tetragonal UB4 in P4/mbm | optB88-vdW | ΔH_f: -0.50 eV atom⁻¹; vs measured: formation enthalpy = -245.6 kJ/mol (tetragonal, 298 K)
monoclinic AuCl3 in P21/c | rev-vdW-DF2 | unit-cell parameter a: 6.454 Å | b: 11.031 Å | lattice parameter c: 6.485 Å | β: 114.14 degrees; vs measured: a = 6.57, b = 11.04, c = 6.44 Å (X-ray cell quoted from Acta Cryst. 11, on the paper's own axes)
zinc-blende MgS | optB86b-vdW | V/N: 22.8 Å³ per atom; vs measured: MgS (Fm-3m): volume = 17.61 Å³/atom (diffraction)
KAsSe2 in Cc | revTPSS | ΔH_f: -0.65 eV atom⁻¹